Within DFT-r2SCAN, TaNb3P8 (P1) (+1.2% biaxial strain in the (001) plane) is found to have a distance from niobium to the furthest atom in its first coordination sphere of 3.333 Å and an out-of-plane strain normal to (001) of -0.760 %.
Within PET-OMat-S (machine-learned potential), cubic Tl$_{3}$Pu (No. 221) is found to have a formation energy per atom of -0.06 eV/atom.
tetragonal Pt$_{8}$Ru (No. 139) was studied in PBEsol+DMFT, where its largest paramagnetic-state d-shell local moment at long times equals 0.663 μ_B, its highest instantaneous on-site magnetic moment of the d electrons equals 1.702 μ_B and its mass enhancement factor equals 1.132.
Within DFT-r2SCAN, orthorhombic PbCsI$_{3}$ (No. 63) (biaxially strained by -0.8% in the (001) plane) is found to have an optical absorption threshold at 10 per micron of 2.940 eV, a reflectance at 589 nm of 17.37 %, a n(589 nm) of 2.429, a 589 nm extinction coefficient of 0.000, a n(193 nm) of 1.823 and a 193 nm extinction coefficient of 0.642. As measured, unstrained PbCsI3 (phase not stated) has a refractive index of 2.46 (at 435 nm).
Within DFT-r2SCAN, rhombohedral HgS (No. 160) is found to have a mass density of 7.376 g/cm³, a mean NN distance of 2.570 Å, an a-axis lattice constant of 4.201 Å, a lattice parameter c of 51.41 Å and an average Hg-site bond length (4 nearest neighbors) of 2.572 Å. Measurements on HgS (red, P3121) find a density of 8.09 g/cm³ (298 K).
wakefieldite (VYO$_{4}$) (biaxially strained by +2% in the (100) plane) was studied in PET-OMat-S (machine-learned potential), where its cell volume per atom equals 14.1 Å^3/atom. When unstrained VYO4 (I41/amd) is measured, the volume is 13.28 Å³/atom (diffraction).
Within DFT-r2SCAN, orthorhombic Ti$_{3}$TaC$_{2}$Si$_{2}$ (No. 25) (P = 3 GPa) is found to have an a-axis lattice constant of 3.010 Å, a lattice constant b of 5.672 Å, a lattice parameter c of 6.371 Å, a mass density of 6.179 g/cm³, a mean NN distance of 2.275 Å and a shortest Si–neighbor distance in the first coordination shell of 2.624 Å.
Within DFT-HSE06, monoclinic KP$_{3}$O$_{8}$ (No. 12) is found to have a calculated smallest valence-to-conduction band gap at the same k-point of 7.207 eV and a median optical excitation energy of 15.95 eV.
triclinic C$_{18}$H$_{10}$Se$_{4}$ (No. 2) was studied in r²SCAN+D3(BJ), where its formation energy per atom equals 0.09 eV/atom.
Within DFT-r2SCAN, orthorhombic Ga$_{6}$Fe$_{5}$Mn (No. 71) (remark: not the ground state) is found to have a density of electronic states g(E) within roughly 0.4 eV on either side of the Fermi level of 0.544 states/eV per atom, a spin polarization near the Fermi level of -35.42 % and a largest local spin magnetic moment μ$_{spin}$ of 3.411 μ_B.
Within SevenNet-l3i5 (machine-learned potential), monoclinic SnZn$_{3}$Si$_{2}$O$_{8}$ (No. 12) is found to have a formation energy per atom of -1.81 eV/atom.
Within SevenNet-0 (machine-learned potential), n = 3 Ruddlesden-Popper Pb$_{3}$Ba$_{4}$O$_{10}$ is found to have a lowest Γ-point phonon frequency excluding acoustic modes (imaginary reported as negative) of 39.29 1/cm.
wolframite-type NbInO$_{4}$ (ε_[100] = +0.8%, uniaxial) was studied in DFT-PBEsol, where its electron effective mass equals 1.08 m0.
Within DFT (LDA), orthorhombic PbSiGe$_{2}$ (No. 25) (biaxially strained by +0.75% in the (001) plane) is found to have a calculated VBM–CBM gap of 0.00 eV.
tetragonal Nb$_{2}$TaCa$_{4}$LiO$_{12}$ (No. 139) was studied in DFT-PBEsol, where its cell volume per atom equals 12.3 Å^3/atom.
Within DFT-r2SCAN, monoclinic FeRuP$_{4}$ (No. 10) (biaxially strained by +2% in the (001) plane) (remark: doubtful) is found to have a hole eff. mass (directional harmonic avg.) of 0.715 m0.
Within r²SCAN+D3(BJ), orthorhombic Na$_{2}$H$_{11}$PO$_{8}$ (No. 31) (under uniaxial strain of +3% in the [100] direction, other dimensions fixed) is found to have a lowest Γ-point phonon frequency excluding acoustic modes (imaginary reported as negative) of 56.98 1/cm.
tetragonal Pt$_{4}$S (No. 114) was studied in LDA+SOC, where its density of electronic states g(E) within roughly 0.2 eV on either side of the Fermi level equals 0.512 states/eV per atom.
cubic CaSiO3 perovskite (Pm-3m) (-1.5% uniaxial strain along [001]) was studied in WC, where its hole eff. mass (directional harmonic avg.) equals 0.868 m0, its ΔE vs. the undeformed cell equals 1.866 meV/atom and its axial stress under uniaxial loading (tensile positive) equals -4.509 GPa.
RuO4 (C2/c) (+1% biaxial strain in the (001) plane) was studied in r²SCAN+D3(BJ), where its cell volume per atom equals 14.8 Å^3/atom.
Within DFT-r2SCAN, B2 Mo$_{0.5}$W$_{0.5}$ is found to have a cell volume per atom of 15.8 Å^3/atom.
Within DFT-r2SCAN, rock-salt LaN is found to have a cell volume per atom of 18.7 Å^3/atom. As measured, LaN (Fm-3m) has a volume of 18.50 Å³/atom (diffraction).
Co3PtCu (R3m) (at 7.5 GPa) was studied in DFT-PBEsol, where its net spin moment equals 1.05 Bohr magnetons per atom.
rhombohedral Sn$_{6}$InCu (No. 148) (ε_[1$\bar{1}$00] = -1.2%, uniaxial) was studied in DFT-r2SCAN, where its lattice parameter c equals 15.24 Å, its mass density equals 7.130 g/cm³, its mean NN distance equals 2.705 Å, its shortest Cu–neighbor distance in the first coordination shell equals 2.652 Å, its distance from copper to the furthest atom in its first coordination sphere equals 2.670 Å and its ⟨ε$_{⊥}$⟩ equals 0.612 %.
Within DFT-PBEsol, FePtNi3 (Imm2) is found to have a density of electronic states g(E) within roughly 0.2 eV on either side of the Fermi level of 1.128 states/eV per atom, a spin polarization near the Fermi level of -64.12 % and a largest local spin magnetic moment μ$_{spin}$ of 2.791 μ_B.
trigonal Al$_{6}$Cu$_{2}$IrPt (No. 156) was studied in GAM, where its density of electronic states g(E) within roughly 0.2 eV on either side of the Fermi level equals 0.218 states/eV per atom.
cubic PtPdNb$_{6}$ (No. 200) was studied in OFR2, where its cell volume per atom equals 17.0 Å^3/atom.
tetragonal MnCuSrGe$_{2}$ (No. 119) was studied in DFT-HSE06, where its density of electronic states g(E) within roughly 0.2 eV on either side of the Fermi level equals 0.218 states/eV per atom, its spin polarization near the Fermi level equals 28.85 %, its Voigt–Reuss–Hill shear modulus equals 49.15 GPa, its VRH Young's modulus equals 118.1 GPa, its c$_{11}$ equals 135.7 GPa and its c$_{12}$ equals 20.89 GPa.
rhombohedral CdCN$_{2}$ (No. 166) was studied in DFT (LDA), where its calculated VBM–CBM gap equals 2.17 eV.
monoclinic Sn$_{3}$CaSr$_{2}$O$_{9}$ (No. 6) was studied in rigid-ion Morse (force field), where its cell volume per atom equals 13.0 Å^3/atom.
Within DFT-PBEsol, monoclinic Sr$_{4}$PbO$_{5}$ (No. 12) (in the BaSr$_{4}$O$_{5}$ lattice) (remark: doubtful) is found to have an electron effective mass of 0.92 m0.
Within LAK, Hf3Pt (Pm-3n) is found to have a calculated VBM–CBM gap of 0.00 eV.